Simulation summary

AuCrO2 (R-3m), on the lattice of AgCrO2 | DFT-PBE | largest spin moment on one atom 2.421 μB
B2AsSb (P3m1, No. 156), biaxially strained by -2.4% in the (0001) plane | PET-OMAD-S (machine-learned potential) (remark: without LO-TO splitting) | highest zone-center phonon frequency 671 cm⁻¹
Li4BN2Cl (P4/mmm, No. 123) | DFT-PBEsol | static dielectric constant 5.2
SnSTe (P21/m, No. 11), biaxially strained by +1% in the (010) plane | PBE+D3(BJ) | density of states within about 0.2 eV of the Fermi level 0.240 states/eV per atom | energy relative to the unstrained cell 0.880 meV/atom | mean in-plane stress, positive in tension 0.523 GPa
CaZn6O7 (Imm2) | MACE-MPA-0 (machine-learned potential) | shear modulus (Hill average) 33.36 GPa | Young's modulus (Hill average) 91.23 GPa | Poisson's ratio (Hill average) 0.367 | longitudinal speed of sound in a polycrystal 5.680 km/s | transverse speed of sound in a polycrystal 2.600 km/s | elastic Debye temperature 370.2 K
Al2Ni9Gd (R-3m, No. 166) | PBE+U | formation energy -0.29 eV per atom
BaBSiH (P3m1, No. 156) | MS2 | density of states within about 0.2 eV of the Fermi level 0.065 states/eV per atom
CoAg3 (P-6m2), +1% biaxial strain in the (0001) plane | RPBE | computed band gap 0.00 eV
CrKAs2O7 (C2, No. 5) | SevenNet-0 (machine-learned potential) | lowest optical phonon at the zone centre (negative if imaginary) 30.30 cm⁻¹
NiCoFe (P2/m, No. 10), +1.6% uniaxial deformation along [001] | DFT-PBE | density of states within about 0.2 eV of the Fermi level 0.832 states/eV per atom | spin polarisation near the Fermi level -63.19 % | largest spin moment on one atom 2.663 μB | energy relative to the unstrained cell 2.616 meV/atom | uniaxial stress, positive in tension 4.731 GPa
hafnium oxide (HfO2) (Pca21, No. 29) | MACE-MPA-0 (machine-learned potential) | volume 11.2 Å³ per atom [observed: HfO2 (P21/c): volume 11.53 Å³/atom (diffraction)]
CuAu-ordered Ga2AsP (P-4m2, No. 115), using the Al2AsP cell parameters | DFT-PBE | mean distance to the nearest neighbour 2.417 Å | mean distance from the Ga site to its 4 nearest neighbours 2.432 Å
PbAgAs (P42/mmc, No. 131), at a pressure of 6 GPa | revPBE | computed band gap 0.00 eV
V2NiS4 (C2/m, No. 12), under +3.38% shear between [100] and [010] | DFT-PBE | mean distance to the nearest neighbour 2.314 Å | shortest distance from V to its first shell of neighbours 2.300 Å | longest distance from V to its first shell of neighbours 2.861 Å
fcc copper | PW91 | density of states within about 0.2 eV of the Fermi level 0.302 states/eV per atom | mean Fermi velocity 10.98 10⁵ m/s | shear modulus (Hill average) 48.74 GPa | Young's modulus (Hill average) 130.9 GPa | elastic constant C11 172.8 GPa | elastic constant C12 121.5 GPa [observed: shear modulus 46 GPa (99.90% pure), Young's modulus 117 GPa (bulk material), C11 170 GPa (fcc, single crystal, listed beside 0 K calculations), C12 121.4 GPa (fcc)]
MoNb4N5 (R-3m, No. 166), at a pressure of 20 GPa | DFT-r2SCAN | volume 10.0 Å³ per atom
Fe6PtPd (P4/mmm) | EAM (force field) | elastic constant C44 82.72 GPa | Poisson's ratio (Hill average) 0.368 | longitudinal speed of sound in a polycrystal 4.371 km/s | transverse speed of sound in a polycrystal 1.996 km/s | elastic Debye temperature 290.1 K
SiGe (R-3m) | GFN1-xTB (tight binding) | lowest optical phonon at the zone centre (negative if imaginary) 69.68 cm⁻¹
zinc-blende GaSb (F-43m), on the lattice of AlSb | PET-MAD-S 1.6+D3(BJ) (machine-learned potential) | bulk modulus 45 GPa [observed: unstrained GaSb (4-coordinated, F-43m): bulk modulus 56.1 GPa]
AlScP2 (P3m1, No. 156), at a pressure of 4 GPa | DFT-HSE06 | computed band gap 2.46 eV
SnSSe (P2/m, No. 10) | HSE06@PBE | computed band gap 1.32 eV [observed: SnSSe (alloy, P-3m1): band gap 1.59 eV (nanostructure, diffuse reflectance)]
AlGaSb2 (Cm, No. 8) | PET-MAD-S 1.6 (machine-learned potential) (remark: without LO-TO splitting) | highest zone-center phonon frequency 323 cm⁻¹
Y3Ti3Al2C2 (P4mm) | DFT-PBE | volume 18.8 Å³ per atom
MoWS4 (P-6m2), -0.8% biaxial strain in the (0001) plane | GFN1-xTB (tight binding) (remark: doubtful: it relaxed to a cell whose proportions differ from the given one's by over 8%) | mean electron effective mass 0.90 electron masses